Simulation summary

Compound & Space group & Case & measured & Functional & Remark & Result \\
\hline
tetragonal Ca-La-Bi compound CaLa$_{2}$Bi$_{2}$ & No. 139 & - & - & r2SCAN & - & modulus of rigidity (G) 25 GPa; E-modulus 63 GPa \\
orthorhombic KTbZnO$_{3}$ (potassium terbium zinc oxide) & No. 63 & - & - & r2SCAN & 4f moments left out & magnetic moment 0.00 μ_B/atom \\
orthorhombic Ni-Ru compound Ni$_{2}$Ru & No. 71 & - & - & r2SCAN & - & formation energy 0.14 eV atom⁻¹ \\
HfS & P4/nmm & - & - & r2SCAN & - & formation energy -1.45 eV atom⁻¹ \\
triclinic Ti-Ir compound Ti$_{4}$Ir$_{3}$ & No. 2 & - & - & r2SCAN & - & magnetic moment 0.00 μ_B/atom \\
rhombohedral AlVO$_{3}$ (aluminum vanadium oxide) & No. 148 & temperature: 300 & - & HSE06 & - & Γ$_{4ph}$/Γ$_{total}$ of heat-carrying modes (300 K, BTE, HSE06) 2.6 %; phonon mean free path at which the normalized cumulative κ$_{L}$ reaches 0.5 (BTE with HSE06, T = 300 K) 48.0 nm \\
double perovskite Sr$_{2}$NiMoO$_{6}$ & No. 87 & - & ordered moment 1.88 μB (for Ni, 20 K, neutron powder diffraction) & r2SCAN & - & largest local moment 1.64 Bohr magnetons; saturation magnetic polarisation J$_{s}$ 0.00 T; energy advantage of parallel spin alignment over the best alternative arrangement -33 meV per magnetic atom \\
tetragonal HfZrTi$_{2}$P$_{2}$ (hafnium zirconium titanium phosphide) & No. 107 & (110) surface plane & - & r2SCAN & - & surface energy γ 2.05 J m-2 \\
orthorhombic Y-Cu-Ga compound Y$_{3}$Cu$_{2}$Ga$_{9}$ & No. 71 & - & - & r2SCAN & - & formation energy -0.54 eV atom⁻¹ \\
orthorhombic YMoB$_{4}$ (yttrium molybdenum boride) & No. 55 & - & - & r2SCAN & - & density ρ 5.96 g/cm^3; E$_{compound}$ − E$_{competing}$ phases -41 meV per atom; E$_{coh}$ 6.43 eV atom⁻¹ \\
rhombohedral Y$_{4}$Ti$_{3}$SnO$_{14}$ (yttrium titanium tin oxide) & No. 166 & - & - & HSE06 & - & formation energy -3.29 eV atom⁻¹ \\
SiTe & Pnma & (100) surface & - & r2SCAN & - & surface energy γ 0.10 J m-2 \\
KAg2NbSe4 & Ama2 & - & - & r2SCAN+rVV10, harmonic & - & lowest phonon frequency at cell-doubling wave vectors from r2SCAN (negative values denote imaginary modes) -25 cm-1; ω$_{max}$(Γ) (r2SCAN, no LO-TO splitting) 316 cm-1; lowest Γ-point optical phonon frequency (r2SCAN, negative if imaginary) 14 cm-1; maximum phonon energy ħω_max (r²SCAN) 321 cm-1; r2SCAN imaginary soft-mode frequency (most negative value, 0 if none) -25 cm-1 \\
murdochite-type Ni$_{6}$MnO$_{8}$ & - & - & - & r2SCAN+U & - & phonon mean free path at 50% cumulative lattice thermal conductivity at room temperature (BTE, r2SCAN+U) 121.8 nm; r2SCAN+U BTE 4ph share of heat-carrying phonon scattering at room temperature 4.6 %; relative increase in r²SCAN+U κ$_{ph}$ at room temperature with isotope scattering switched off 1.8 % \\
YGa3N4 & Cm & - & - & r2SCAN & - & atomic volume 13.0 A^3/atom \\
hexagonal Mn$_{4}$H$_{7}$ (manganese hydride) & No. 194 & - & - & r2SCAN+rVV10 & - & magnetic moment 0.00 μ_B/atom \\
monoclinic Ba-Ag-Sn compound Ba$_{2}$Ag$_{2}$Sn & No. 15 & - & - & r2SCAN & - & modulus of rigidity (G) 17 GPa; E-modulus 44 GPa \\
monoclinic NiAu$_{2}$GeO$_{4}$ & No. 13 & temperature: 300 & - & r2SCAN+U & - & r2SCAN+U BTE 4ph share of heat-carrying phonon scattering at room temperature 12.4 %; phonon mean free path at 50% cumulative lattice thermal conductivity at room temperature (BTE, r2SCAN+U) 56.0 nm \\
orthorhombic NaO$_{3}$ (sodium oxide) & No. 44 & - & - & r2SCAN & without LO-TO splitting & top zone-centre optical mode 1101 cm-1 \\
triclinic LiPbP$_{3}$O$_{9}$ & No. 2 & - & - & r2SCAN+rVV10 & - & modulus of rigidity (G) 29 GPa; E-modulus 75 GPa \\
tetragonal CaBe$_{2}$N$_{2}$ (calcium beryllium nitride) & No. 140 & - & - & r2SCAN+rVV10 with the gap of HSE06, with independent particles & - & maximum principal long-wavelength index of refraction 2.16; single-oscillator energy E$_{0}$ 7.5 eV \\
cubic MgRh$_{2}$O$_{4}$ (magnesium rhodium oxide) & No. 227 & temperature: 300 & - & Boltzmann equation in PET-MAD, on a structure that the potential relaxed and DFT didn't & - & mean phonon thermal conductivity κ$_{ph}$ at room temperature from the Peierls-Boltzmann equation with a learned interatomic potential 52.58 W/m·K; lattice contribution to the thermal conductivity at room temperature, maximum over all directions (Boltzmann transport, machine-learnt potential) 52.58 W/m·K; MLIP-BTE phonon thermal conductivity at room temperature, minimised over all directions 52.58 W/m·K; κ$_{L}$,max/κ$_{L}$,min at room temperature (MLIP, BTE) 1.00; average isotopically pure lattice thermal conductivity at room temperature (BTE, machine-learning potential) 52.84 W/m·K; average phonon linewidth as a percentage of frequency at room temperature from a BTE calculation with a machine learning potential (MLP) 0.54 % \\
tetragonal MnSn$_{2}$O$_{6}$ (manganese tin oxide) & No. 136 & - & - & r2SCAN+U & without scattering by spins & BTE-calculated LTC along the a axis at room temperature using r2SCAN+U 27.62 W/m·K; r2SCAN+U phonon thermal conductivity in the b direction at room temperature from the Boltzmann transport equation 27.62 W/m·K; lattice thermal conductivity along the c axis at room temperature (BTE, r2SCAN+U) 32.96 W/m·K; maximum directional κ$_{L}$ at room temperature from the r2SCAN+U phonon Boltzmann transport equation 32.96 W/m·K; r2SCAN+U BTE mean phonon thermal conductivity at room temperature neglecting phonon-isotope scattering 30.70 W/m·K \\
ZrNb2C2 & Immm & - & - & r2SCAN & - & r2SCAN resistivity of a square wire of width 8 nm at room temperature, including any spin-orbit correction 21.1 uOhm cm; τ$_{Drude}$ (300 K, r2SCAN, SOC-corrected where applicable) 16.5 fs; electrical resistivity due to phonon scattering at 77 K in the Ziman approximation, using r2SCAN with any correction for spin-orbit interaction 1.69 uOhm cm; plasma energy ħω_p calculated with r2SCAN, including any SOC shift 4.10 eV; d ln ρ$_{e}$-ph/dT at room temperature (r2SCAN, SOC-corrected where applicable) 0.443 % per K; r2SCAN electrical resistivity anisotropy ratio (max/min, including any SOC correction) 3.60 \\
hexagonal TaN (tantalum nitride) & No. 189 & - & TaN (phase not stated): formation enthalpy -58.2 kcal/mol, or -1.26 eV/atom (298 K) & r2SCAN & - & formation energy -1.36 eV atom⁻¹ \\
Be2SnGeP4 & I-4 & - & - & HSE06 & - & calculated electronic band gap 1.61 eV \\
Li2MgF4 & P4122 & - & - & r2SCAN+rVV10 & - & magnetic moment 0.00 μ_B/atom \\
monoclinic InGa$_{2}$AlO$_{6}$ (indium gallium aluminum oxide) & No. 15 & - & - & r2SCAN & - & modulus of rigidity (G) 79 GPa; E-modulus 207 GPa \\
trigonal Mg$_{3}$Se$_{2}$S & No. 164 & - & - & HSE06 & - & calculated minimum direct band gap 3.67 eV \\
tetragonal AgMg$_{2}$InTe$_{4}$ (silver magnesium indium telluride) & No. 121 & - & - & phonons at Γ and the response to a field (r2SCAN+rVV10) & - & low-frequency dielectric constant used as input to AMSET 8.9; effective POP energy 25 meV \\
TbBi & Pm-3m & - & - & r2SCAN+rVV10 & 4f moments left out; the magnetic order is undecided & magnetic moment 0.04 μ_B/atom \\
tetragonal Fe-Mn-Al compound Fe$_{2}$MnAl & No. 139 & - & - & r2SCAN+DMFT at 600 K with a fixed double counting & - & DMFT-calculated visible light transmission (VLT) through a 10 nm metal layer 22 %; paramagnetic gap from the DMFT optics calculation 0.0 eV; ratio of DMFT to DFT optical spectral weight up to 0.5 eV 63 %; α(5000 nm) from DMFT 28.7 per μm; DMFT-calculated reflectivity R at λ = 5000 nm 84 %; share of incident solar energy absorbed by a flat surface in DMFT 36.2 % \\